| Formula | Symmetry | Functional | Result | lab value |
|---|---|---|---|---|
| TaAsSi | P3_212 | DFT (PBEsol) | density 10.26 g/cm³; mean distance to the nearest neighbour 2.637 Å; lattice constant a 4.863 Å; lattice constant c 6.733 Å; mean distance from the As site to its 10 nearest neighbours 2.744 Å | - |
| rutile NiF2 | P42/mnm | DFT (r2SCAN) | density 4.853 g/cm³; mean distance to the nearest neighbour 1.991 Å; lattice constant a 4.649 Å; lattice constant c 3.061 Å; mean distance from the Ni site to its 6 nearest neighbours 2.001 Å | density 4.814 g/cm³ (298 K, X-ray lattice constants), a = 4.65 Å |
| TiSn3Se8 | R-3m | DFT (r2SCAN) | density 5.442 g/cm³; mean distance to the nearest neighbour 2.649 Å; lattice constant a 7.730 Å; lattice constant c 18.32 Å; mean distance from the Se site to its 3 nearest neighbours 2.688 Å | - |
| ScTaP2 | P6_3/mmc | DFT (PBEsol) | density 7.201 g/cm³; mean distance to the nearest neighbour 2.535 Å; lattice constant a 3.537 Å; lattice constant c 12.25 Å; mean distance from the P site to its 6 nearest neighbours 2.553 Å | - |
| Li2Ca2AsSb | P4mm | DFT (PBE) | density 2.649 g/cm³; mean distance to the nearest neighbour 2.713 Å; lattice constant a 5.067 Å; lattice constant c 7.098 Å; mean distance from the Li site to its first shell of neighbours 2.597 Å | - |
| Pb4Sb2O | I4/mmm | DFT (PBE) | density 8.874 g/cm³; mean distance to the nearest neighbour 2.769 Å; lattice constant a 4.949 Å; lattice constant c 16.63 Å; mean distance from the Pb site to its first shell of neighbours 2.577 Å | - |
| Li3As | P63/mmc | DFT (PBEsol) | density 2.533 g/cm³; mean distance to the nearest neighbour 2.527 Å; lattice constant a 4.330 Å; lattice constant c 7.730 Å; mean distance from the As site to its 11 nearest neighbours 2.684 Å | density 2.42 g/cm³ (Na3As type), a = 4.387, c = 7.81 Å (Na3As type) |
| PbVN2F2 | Pm | DFT (PBEsol) | density 6.466 g/cm³; mean distance to the nearest neighbour 1.965 Å; lattice constant a 5.083 Å; lattice constant b 3.156 Å; lattice constant c 5.190 Å; β of the conventional cell 90.84 ° | - |
| LaCoInGa | Cmmm | DFT (PBEsol) | density 7.596 g/cm³; mean distance to the nearest neighbour 2.628 Å; lattice constant a 4.277 Å; lattice constant b 18.08 Å; lattice constant c 4.324 Å; mean distance from the Co site to its 6 nearest neighbours 2.590 Å | - |
| In2NP | R3m | DFT (PBEsol) | density 5.682 g/cm³; mean distance to the nearest neighbour 2.262 Å; lattice constant a 3.812 Å; lattice constant c 19.13 Å; mean distance from the In site to its first shell of neighbours 2.306 Å | - |
| Ag3TaSe2Te2 | Cmm2 | DFT (PBEsol) | density 6.393 g/cm³; mean distance to the nearest neighbour 2.572 Å; lattice constant a 8.511 Å; lattice constant b 9.038 Å; lattice constant c 6.198 Å; mean distance from the Ag site to its 6 nearest neighbours 2.806 Å | - |
| wurtzite InSb | P6_3mc | DFT-LDA | density 5.879 g/cm³; mean distance to the nearest neighbour 2.787 Å; lattice constant a 4.543 Å; lattice constant c 7.479 Å; mean distance from the Sb site to its 4 nearest neighbours 2.789 Å | InSb (P63mc): a = 4.571, c = 7.522 Å (nanostructure, X-ray diffraction); InSb (cubic, F-43m): density 5.78 g/cm³ |
| AuPSn2O6 | Pmm2 | DFT (PBE) | density 6.646 g/cm³; mean distance to the nearest neighbour 1.912 Å; mean distance from the P site to its 4 nearest neighbours 1.882 Å | - |
| CoCuGa6 | P-6m2 | DFT (PBEsol) | density 7.372 g/cm³; mean distance to the nearest neighbour 2.504 Å; lattice constant a 4.196 Å; lattice constant c 7.988 Å; mean distance from the Co site to its 11 nearest neighbours 2.628 Å | - |
| In2GaTl2Sb5 | Imm2 | DFT (PBE) | density 6.058 g/cm³; mean distance to the nearest neighbour 2.817 Å; lattice constant a 4.671 Å; lattice constant b 23.34 Å; lattice constant c 6.621 Å; mean distance from the Tl site to its 4 nearest neighbours 2.925 Å | - |
| YLuAl4C4 | P4/m | DFT (r2SCAN) | density 4.643 g/cm³; mean distance to the nearest neighbour 2.075 Å; lattice constant a 6.454 Å; lattice constant c 3.604 Å; mean distance from the Al site to its 3 nearest neighbours 1.907 Å | - |